When tetragonal MoTaSr2O6 in I4/m is calculated with DFT-r2SCAN, the average volume per atom is 13 Å^3/atom.
We ran DFT-r2SCAN on orthorhombic Ti2PtO6 in Cmmm and found that its average volume per atom is 11 Å^3/atom.
When rhombohedral Pd6NiSr2 in R-3m is calculated with DFT-r2SCAN, the average volume per atom is 19 Å^3/atom.
We ran DFT-r2SCAN on monoclinic Sr3O6S in C2/m and found that its average volume per atom is 15 Å^3/atom.
We ran r2SCAN+rVV10 on monoclinic BiInHfSe in Cm and found that its average volume per atom is 25 Å^3/atom.
When IrZn4C3 in Pc is calculated with DFT-r2SCAN, the average volume per atom is 12 Å^3/atom.
We ran r2SCAN+rVV10 on triclinic TcCCl7 in P-1 and found that its average volume per atom is 23 Å^3/atom.
When orthorhombic PtCu2Si in Pnma is calculated with DFT-r2SCAN, the average volume per atom is 13 Å^3/atom.
We ran DFT-r2SCAN on monoclinic TiRhInO5 in P21/c and found that its average volume per atom is 11 Å^3/atom.
When monoclinic Nb2ZrO5 in P21/c is calculated with r2SCAN+rVV10, the average volume per atom is 11 Å^3/atom.
When monoclinic AlSi5B23 in Cm is calculated with r2SCAN+rVV10, the average volume per atom is 10 Å^3/atom.
We ran DFT-r2SCAN on orthorhombic MoAlYN4 in Cmcm and found that its average volume per atom is 13 Å^3/atom.
We ran DFT-r2SCAN on orthorhombic Zn3Ba3N4 in Pmmm and found that its average volume per atom is 20 Å^3/atom.
When triclinic NiZnLa2S6 in P1 is calculated with r2SCAN+rVV10, the average volume per atom is 21 Å^3/atom.
We ran DFT-r2SCAN on cubic TmSb in Fm-3m and found that its average volume per atom is 29 Å^3/atom. Experimentally, it has a volume of 29.65 Å³/atom (diffraction).
We ran r2SCAN+U on orthorhombic Ti2GeO3 in Cmc21 and found that its average volume per atom is 13 Å^3/atom.
We ran r2SCAN+rVV10 on monoclinic SbSe3 in P21 and found that its average volume per atom is 29 Å^3/atom.
We ran DFT-r2SCAN on Cu2RhTiO6 in P-1 and found that its average volume per atom is 10 Å^3/atom.
When rhombohedral Cu3GdO3 in R-3c is calculated with DFT-r2SCAN, the average volume per atom is 14 Å^3/atom.
When NiMo6Te8 in P-1 is calculated with DFT-r2SCAN, the average volume per atom is 24 Å^3/atom.
When hexagonal Al3C in P6322 is calculated with DFT-r2SCAN, the average volume per atom is 13 Å^3/atom.
When cubic Mg4GeSiO8 in F-43m is calculated with DFT-r2SCAN, the average volume per atom is 10 Å^3/atom.
We ran DFT-r2SCAN on triclinic Sn3In2Si2 in P1 and found that its average volume per atom is 28 Å^3/atom.
We ran DFT-r2SCAN on Fe3Pt2 in P4/mmm and found that its average volume per atom is 14 Å^3/atom.
When CaMnTiN3 in P4/nmm is calculated with DFT-r2SCAN, the average volume per atom is 13 Å^3/atom.
When hexagonal YPSe3 in P63/m is calculated with r2SCAN+rVV10, the average volume per atom is 21 Å^3/atom.
When rhombohedral SnCuP in R-3m is calculated with r2SCAN+rVV10, the average volume per atom is 19 Å^3/atom.
When monoclinic IrCu2Sr2O5 in C2/m is calculated with DFT-r2SCAN, the average volume per atom is 13 Å^3/atom.
We ran DFT-r2SCAN on orthorhombic AgNiSr in Pnma and found that its average volume per atom is 22 Å^3/atom.
We ran DFT-r2SCAN on rhombohedral VBiO4 in R3m and found that its average volume per atom is 15 Å^3/atom. In experiments on VBiO4 (Pbcn), the volume is 13.51 Å³/atom (diffraction).
When tetragonal SnRhMn2 in I-4m2 is calculated with DFT-r2SCAN, the average volume per atom is 16 Å^3/atom.
We ran DFT-r2SCAN on Cu3IrO5 in P2/m and found that its average volume per atom is 11 Å^3/atom.